Calculated properties

PtCdS2 (P4/mmm, tetragonal) | PBE (remark: without LO-TO splitting) | ω_max(Γ) 277 1/cm
ordered TaAs0.5P0.5 (Imm2, orthorhombic), uniaxial strain ∥ [010]: +4.5%, transverse dimensions constant | MACE-MPA-0 (machine-learned potential) (remark: without LO-TO splitting) | ω_max(Γ) 320 1/cm
corundum-type In2O3 (R-3c), +3.6% biaxial strain in the (0001) plane | PBE (remark: without LO-TO splitting) | ω_max(Γ) 523 1/cm [lab value: In2O3 (R-3c): highest zone-centre phonon = 590 cm⁻¹ (the highest Raman-active mode, of Eg symmetry, at room temperature, by Raman scattering, on a powder)]
ordered Sn0.75Si0.25O2 (Immm, orthorhombic) | rigid-ion Morse (force field) (remark: without LO-TO splitting) | ω_max(Γ) 932 1/cm
4H-GeC (P63mc), -2% biaxial strain in the (0001) plane | GFN1-xTB (tight binding) (remark: without LO-TO splitting) | ω_max(Γ) 699 1/cm
YSc2AlN4 (I-4m2, tetragonal) | SevenNet-0+D3(BJ) (machine-learned potential) (remark: without LO-TO splitting) | ω_max(Γ) 634 1/cm
In3GaAs3Sb (Pm) | PET-OMAD-S (machine-learned potential) (remark: without LO-TO splitting) | ω_max(Γ) 219 1/cm
AlSb (F-43m) | LDA (remark: without LO-TO splitting) | ω_max(Γ) 316 1/cm [lab value: highest zone-centre phonon = 319 cm⁻¹ (infrared reststrahlen reflectivity)]
Mg2CdZnO4 (R-3m, rhombohedral) | RPBE (remark: without LO-TO splitting) | ω_max(Γ) 575 1/cm
K2NiCl4 (P4/mmm, tetragonal) | PBEsol (remark: without LO-TO splitting) | ω_max(Γ) 371 1/cm
In2GaP3 (Imm2), -2.4% uniaxial strain along [001], other dimensions held | PBEsol (remark: without LO-TO splitting) | ω_max(Γ) 372 1/cm
anatase HfO2 (I41/amd) | PBEsol (remark: without LO-TO splitting) | ω_max(Γ) 659 1/cm [lab value: HfO2 (P21/c): highest zone-centre phonon = 773 cm⁻¹ (Raman scattering)]
Ti2Ru4RhAl3 (P4mm, tetragonal) | PET-OMat-S (machine-learned potential) (remark: without LO-TO splitting) | ω_max(Γ) 361 1/cm
HfGeO4 (P-4m2, tetragonal) | SevenNet-l3i5 (machine-learned potential) (remark: without LO-TO splitting) | ω_max(Γ) 727 1/cm
C15 SrPd2 (Fd-3m), on the lattice of SrRh2 | RPBE (remark: without LO-TO splitting) | ω_max(Γ) 221 1/cm
WMo (Cmmm), +2% biaxial strain in the (010) plane, other dimensions held | PBE (remark: without LO-TO splitting) | ω_max(Γ) 220 1/cm
ordered AlSb0.5As0.5 (P3m1, trigonal), fixed Ga2SbAs cell | PBE+D3(BJ) (remark: without LO-TO splitting) | ω_max(Γ) 361 1/cm
TaNb2N3 (R32, rhombohedral), -1% equibiaxial strain in (0001) | PET-MAD-S 1.6 (machine-learned potential) (remark: without LO-TO splitting) | ω_max(Γ) 586 1/cm
In2ZrN2S2 (P-6m2) | PBE (remark: without LO-TO splitting) | ω_max(Γ) 582 1/cm
SrMgTi2O6 (Fm-3m) | MACE-MPA-0 (machine-learned potential) (remark: without LO-TO splitting) | ω_max(Γ) 858 1/cm
Ga2AlP3 (I-4m2) | PBE (remark: without LO-TO splitting) | ω_max(Γ) 435 1/cm
Sc3InAlN5 (Cm, monoclinic), fixed Sc3GaAlN5 cell | r2SCAN (remark: without LO-TO splitting) | ω_max(Γ) 706 1/cm
PbGeC2 (P-4m2, tetragonal), uniaxially strained by +1% along [110] | PET-OMat-S (machine-learned potential) (remark: without LO-TO splitting) | ω_max(Γ) 614 1/cm
Ga2AlSbAs2 (I-4m2) | PBE (remark: without LO-TO splitting) | ω_max(Γ) 344 1/cm
ordered Sn0.5Ge0.5Se2, 2D form, biaxial strain ε∥ = +1.2% | PBE (remark: without LO-TO splitting) | ω_max(Γ) 267 1/cm
cubic WO3, uniaxial strain ∥ [111]: +2.4%, transverse dimensions constant | r2SCAN (remark: without LO-TO splitting) | ω_max(Γ) 575 1/cm
rutile GeO2 (P4_2/mnm, tetragonal) | PW91 (remark: without LO-TO splitting) | ω_max(Γ) 777 1/cm [lab value: highest zone-centre phonon = 873 cm⁻¹ (rutile-type, 300 K, micro-Raman spectroscopy)]
Na2AuP (Cmcm, orthorhombic), uniaxially strained by -0.5% along [001] | PET-MAD-S 1.6 (machine-learned potential) (remark: without LO-TO splitting) | ω_max(Γ) 345 1/cm
AgFeOSe (R3m, rhombohedral) | PET-OMat-S (machine-learned potential) (remark: without LO-TO splitting) | ω_max(Γ) 281 1/cm
rock-salt TaC (Fm-3m) | LDA (remark: without LO-TO splitting) | ω_max(Γ) 569 1/cm
CdCl2 (P6_3mc, hexagonal) | PBE+D3(BJ) (remark: without LO-TO splitting) | ω_max(Γ) 235 1/cm
ordered AlP0.5Sb0.5 (R3m, rhombohedral), -2% equibiaxial strain in (0001) | PBE (remark: without LO-TO splitting) | ω_max(Γ) 416 1/cm